LDA+U predicts that C6H8Cl2N2Ni [P2/c] has a theoretical minimum vertical band gap of 2.569 eV.

r²SCAN predicts that rutile GeO2 [P42/mnm] (+1% uniaxial strain along [100], other dimensions held) has a theoretical minimum vertical band gap of 2.312 eV. Experimentally, unstrained GeO2 (rutile, P42/mnm) has a band gap of 4.68 eV.

CAM-B3LYP predicts that Ag2BiGaS4 [I-42m] (on the lattice of Ag2InGaS4) has a theoretical minimum vertical band gap of 4.687 eV.

HSE predicts that PbGe<sub>2</sub>Si<sub>5</sub> [No. 25] (+2.4% [001] uniaxial strain) has a theoretical minimum vertical band gap of 0.789 eV.

DD-PBE0 gives beta-TaNO [No. 14] (20 GPa) a theoretical minimum vertical band gap of 3.066 eV. In the lab, TaNO (P21/c) at ambient pressure shows a smallest direct gap of 2.67 eV (powder, optical).

HSE gives Ca<sub>3</sub>STe<sub>2</sub> [No. 164] a theoretical minimum vertical band gap of 3.230 eV, a directional harmonic mean hole mass ⟨1/m<sub>h</sub>*⟩⁻¹ of 0.372 m₀, a Hill-averaged shear modulus G<sub>H</sub> of 29.09 GPa, a Young's modulus (Voigt–Reuss–Hill average) of 71.71 GPa, a single-crystal elastic constant C11 of 80.00 GPa and a single-crystal elastic constant C12 of 24.92 GPa.

HSE gives PdPtSe2O6 [P-1] a theoretical minimum vertical band gap of 2.946 eV.

DD-PBE0 predicts that Cs2NaTa3O9 [P-3m1] has a theoretical minimum vertical band gap of 3.309 eV.

rev-vdW-DF2 predicts that ordered Ti<sub>0.25</sub>Zr<sub>0.75</sub>SSe [No. 156] (uniaxial [1-100] strain of +1%, laterally clamped) (remark: doubtful: the gap is so narrow that the bands may be crossed or inverted) has a theoretical minimum vertical band gap of 0.235 eV.

r²SCAN predicts that brannerite-type V<sub>2</sub>ZnO<sub>6</sub> [No. 12] ((010) biaxial strain, ε = -3%) has a theoretical minimum vertical band gap of 2.398 eV. Experimentally, unstrained V2ZnO6 (C2/m) has a smallest direct gap of 2.6 eV (powder, diffuse reflectance).

r2SCAN+rVV10 predicts that ZnCd<sub>2</sub>S<sub>2</sub>Te [No. 156] (uniaxial [1-100] strain of +1.5%, laterally clamped) (remark: doubtful: the gap is so narrow that the bands may be crossed or inverted) has a theoretical minimum vertical band gap of 0.031 eV.

r²SCAN gives Ba2La2O5 [P21/c] a theoretical minimum vertical band gap of 4.368 eV.